First-principles data

DFT-PBE run on trigonal AlCrTiC in P3̄m1, No. 164, (101̄0)-oriented surface, 12.8 Å slab (remark: doubtful) finished: N(E) within ~0.2 eV of EF = 0.818 states/eV per atom
PET-OMat-S (machine-learned potential) run on wurtzite AlSb, (112̄0)-oriented surface, 10.9 Å slab finished: E_surf = 0.48 J m-2
DFT-r2SCAN run on hexagonal GaInSSe in P6₃mc, No. 186, 2D slab, layer number N = 1 (remark: doubtful: it includes the strain energy of another functional's geometry) finished: E_f = -0.68 eV/atom
DFT-PBE run on TiMoTe3Se, sheet finished: avg. NN distance rNN = 2.658 angstrom, thickness d from the bottommost to the topmost atom = 3.830 angstrom, unit cell dimension a = 6.617 angstrom, b-axis lattice constant = 12.69 angstrom, mean interatomic distance between selenium and its 3 nearest neighbouring atoms = 2.532 angstrom, mean interatomic distance between tellurium and its 3 nearest neighbouring atoms = 2.795 angstrom
SevenNet-0 (machine-learned potential) run on orthorhombic ZnMg₃S₄ in Cmmm, No. 65 finished: mean atomic volume = 17.5 Å³/atom
DFT-PBEsol run on hexagonal HfSi in P6₃/mmc, No. 194, (101̄0)-oriented surface, 13.0 Å slab (remark: doubtful: it includes the strain energy of another functional's geometry) finished: E_surf = 1.49 J m-2
PET-OMat-S (machine-learned potential) run on monoclinic MoTi₃Hf₂N₆ in Cm, No. 8 finished: E_f = -1.54 eV/atom
DFT-PBE run on delta-MoN in P6₃mc, No. 186, B substituting for N (B_N) (site 2 of 2), doped with 4.17% boron finished: N(E) within ~0.4 eV of EF = 0.434 states/eV per atom
SevenNet-0 (machine-learned potential) run on tetragonal Zr₂CN in P4/nmm, No. 129, (100)-oriented surface, 9.8 Å slab finished: E_surf = 2.49 J m-2
DFT-PBE run on ZrO₂, (100) slab, ~9 Å thick, outermost Zr replaced by Ti finished: ionisation energy = 5.99 eV
r²SCAN+D3(BJ)-ATM run on monoclinic Ta₂ScYO₈ in P2, No. 3, F substituting for O (F_O) (next to 2 Ta and 1 Y), doped with 12.5% fluorine finished: net spin magnetic moment per cell = 1 μ_B, highest spin moment of any atom = 0.132 μ_B
PBE+D3(BJ) run on In7GaTeSe7 in P3m1 finished: computed E_gap (HOMO-LUMO) = 0.141 eV
DFT-PBE run on hexagonal Cu₁₀CaSr in P6/mmm, No. 191, neutral vacant Cu site (Vac_Cu) (site 1 of 3), supercell of 36 atoms finished: mean outward displacement of first-shell atoms from the defect site = -0.022 angstrom, largest displacement magnitude among host-lattice atoms = 0.144 angstrom
PET-OMat-S (machine-learned potential) run on NaSc3HgSb2As2 in Cmm2 finished: mean atomic volume = 30.5 Å³/atom
DFT-PBE run on orthorhombic FeMnP₂ in Pmn2₁, No. 31 finished: magnetic moment = 0.23 μB per atom
DFT (LDA) run on graphite (C) in P6₃/mmc, No. 194, 2D slab, layer number N = 1 (remark: doubtful) finished: vacuum work function = 4.48 eV [observed: C (P63/mmc): work function 4.8 eV (film, 7 layers, Kelvin probe force microscopy in ultra-high vacuum)]